Calculated properties

Q: What does PBEsol+DMFT give for Na₂VS₂F [C2/m] (P = 8 GPa)?
A: The computed band-gap energy is 0.00 eV.

Q: What does DFT-LDA give for Ti₂V₂SiGe [I4mm] (using the Hf₂V₂SiGe cell parameters)?
A: The average DOS within approximately ±0.2 eV of the Fermi level is 0.657 states/eV per atom.

Q: What does HISS give for TiNb15 [Pm-3m] (+1.6% biaxial strain in the (110) plane)?
A: The computed band-gap energy is 0.00 eV.

Task: estimate the DFT (PBEsol) result for the ruthenium boride Ru₂B₃ [P6₃/mmc] (+2% (112̄0) biaxial strain).
Answer: cell volume per atom 9.5 Å³ per atom
Experimentally, unstrained Ru2B3 (P63/mmc) has a volume of 9.36 Å³/atom (diffraction).

Q: What does DFT (PBEsol) give for Al₄InP₂Sb₃ [Imm2] (ε_[001] = -0.75%, uniaxial)?
A: The orientationally averaged effective hole mass (harmonic average) is 0.195 m₀, the E_strain is 0.265 meV per atom and the uniaxial stress σ (positive in tension) is -0.419 GPa.

Task: estimate the SevenNet-l3i5 (machine-learned potential) result for Ta2Zn2C [R-3m] (on the lattice of Ta2Au2C).
Answer: isotropic shear modulus μ (Hill approximation) 28.37 GPa, Young's modulus (Voigt–Reuss–Hill average) 76.59 GPa, C11 136.6 GPa, C12 57.39 GPa, C13 52.61 GPa and C33 170.1 GPa

Q: What does HISS give for the barium strontium iron oxide Ba₂SrFe₃O₉ [P3̄m1] ([112̄0], [11̄00] shear strain component = +0.75%)?
A: The net magnetization is 0.80 Bohr magnetons per atom.

Task: estimate the r2SCAN+rVV10 result for the calcium vanadium oxide Ca₂VO₄ [Pbam] (↑↓↑↓ spin stacking of (010) planes) (remark: doubtful: it includes the strain energy of another functional's geometry).
Answer: energy difference E − EFM (reference initialized as FM) -0.05 meV per V atom

Q: What does r2SCAN meta-GGA give for TaCuAgAl [F-43m] (remark: doubtful)?
A: The average DOS within approximately ±0.2 eV of the Fermi level is 0.617 states/eV per atom and the average Fermi velocity is 3.608 10⁵ m/s.

Q: What does r2SCAN meta-GGA give for the calcium aluminum bromide CaAlBr₆ [Fm3̄m]?
A: The ρ is 2.984 g/cm³, the average nearest-neighbor distance is 2.524 angstrom, the lattice parameter a is 10.68 angstrom and the mean first-shell distance at the Br site is 2.475 angstrom.

Task: estimate the r2SCAN meta-GGA result for Cs2NaVClF5 [I4mm] (spins ferromagnetic).
Answer: maximum site-projected spin moment 1.853 μB

Task: estimate the rigid-ion Morse (force field) result for inverse spinel Mg₂TiO₄ [Imma] (-3% (010) biaxial strain).
Answer: E_strain 18.73 meV per atom and half-trace of the in-plane stress tensor (compression negative) -9.350 GPa

Q: What does SevenNet-l3i5 (machine-learned potential) give for the tantalum titanium oxide Ta₃TiO₈ [I4̄2m] (remark: without LO-TO splitting)?
A: The maximum zone-center phonon frequency (no LO-TO splitting) is 589 1/cm.

Q: What does PET-OMat-S (machine-learned potential) give for the V-Mo compound V₃Mo₂ [R3̄m] (remark: without LO-TO splitting)?
A: The maximum zone-center phonon frequency (no LO-TO splitting) is 261 1/cm.

Q: What does PET-OMat-S (machine-learned potential) give for the Fe-Pd-Pt compound Fe₄Pd₄Pt₅ [I4/m]?
A: The incompressibility is 185 GPa.

Task: estimate the PET-OMat-S (machine-learned potential) result for the Mo-Sn compound Mo₈Sn [I4/mmm].
Answer: formation energy per atom 0.31 eV per atom